DFT-r2SCAN run on Hf3O8Zr (space group #115) finished: formation energy from the elements = -3.85 eV per atom
PET-OMat-S (machine-learned potential) run on Al2C2Cr3Zr (space group #156) finished: formation energy from the elements = -0.25 eV per atom
PET-OMat-S (machine-learned potential) run on NiP4Pd3Zr4 (space group #42) (remark: doubtful: it includes the strain energy of another functional's geometry) finished: formation energy from the elements = -0.61 eV per atom
DFT-PBEsol run on MnReTa4VW (space group #25) finished: formation energy from the elements = -0.19 eV per atom
SOGGA run on Al5N3P2 (space group #139) finished: formation energy from the elements = -0.45 eV per atom
DFT-HSE06 run on As2K3Na6O12Sb (space group #23) finished: formation energy from the elements = -1.74 eV per atom
DFT-HSE06 run on AgTePSe (space group R3m) (remark: doubtful: it includes the strain energy of another functional's geometry) finished: formation energy from the elements = 0.12 eV per atom
r2SCAN-L run on HfMoS8Sn2 (space group #12) (remark: doubtful: it includes the strain energy of another functional's geometry) finished: formation energy from the elements = -0.79 eV per atom
DFT-r2SCAN run on Nb2TaAl (space group P4/mmm) finished: formation energy from the elements = -0.20 eV per atom
N12 run on AgGaTe4Zn2 (space group #121) finished: formation energy from the elements = -0.32 eV per atom
BLYP run on Pt2SSe4TaTe (space group #8) (remark: doubtful: it includes the strain energy of another functional's geometry) finished: formation energy from the elements = -0.37 eV per atom
PET-MAD-S 1.6 (machine-learned potential) run on InGa3Sb3As7 (space group R3m) finished: formation energy from the elements = -0.08 eV per atom
DFT-r2SCAN run on NiO8Ta3 (space group #8) finished: formation energy from the elements = -2.66 eV per atom
DFT-PBEsol run on Ge3MoZr4 (space group #140) finished: formation energy from the elements = -0.78 eV per atom
rev-vdW-DF2 run on Mo2S3Se3Ta (space group #8) finished: formation energy from the elements = -0.81 eV per atom
vdW-DF-C09 run on AgLaNZr (space group #63) (remark: doubtful: it includes the strain energy of another functional's geometry) finished: formation energy from the elements = -1.16 eV per atom
PET-OMat-S (machine-learned potential) run on CsFeH6RbZn (space group #156) finished: formation energy from the elements = -0.20 eV per atom
DFT-PBEsol run on BaGa2InZn (space group #44) finished: formation energy from the elements = -0.41 eV per atom
DFT-PBEsol run on CoFeLa2Si4 (space group #38) finished: formation energy from the elements = -0.76 eV per atom
LAK run on A15 V3Sb (space group Pm-3n) finished: formation energy from the elements = -0.24 eV per atom
DFT (LDA) run on Zn2SnSe4 (space group I-42m) (remark: doubtful: it includes the strain energy of another functional's geometry) finished: formation energy from the elements = -0.49 eV per atom
MACE-MPA-0 (machine-learned potential) run on Cs2IrCl4IBr (space group I4mm) finished: formation energy from the elements = -1.25 eV per atom
DFT-HSE06 run on karrooite (magnesium dititanate) finished: formation energy from the elements = -3.20 eV per atom; vs experiment: formation enthalpy = -2509 kJ/mol (298 K, NIST-JANAF thermochemical tables)
DFT-PBEsol run on Cu8Ru (space group #139) finished: formation energy from the elements = 0.14 eV per atom
SCAN run on Cd4S3Te (space group #65) (remark: doubtful: it includes the strain energy of another functional's geometry) finished: formation energy from the elements = -0.53 eV per atom
optPBE-vdW run on Mn3Se4 (space group #227) (remark: not the ground state) finished: formation energy from the elements = -0.41 eV per atom
DFT-PBEsol run on Hf7Si (space group #139) finished: formation energy from the elements = -0.03 eV per atom
DFT-HSE06 run on NiTa4 (space group #87) finished: formation energy from the elements = 0.03 eV per atom
DFT-r2SCAN run on B6N3PSb2 (space group #156) finished: formation energy from the elements = 0.27 eV per atom
MACE-MPA-0 (machine-learned potential) run on Hg3S2Se (space group R3m) finished: formation energy from the elements = -0.16 eV per atom
SevenNet-l3i5 (machine-learned potential) run on AlGaMn2 (space group #123) finished: formation energy from the elements = -0.24 eV per atom
DFT-HSE06 run on Ag4BrCl2I (space group #82) finished: formation energy from the elements = -0.56 eV per atom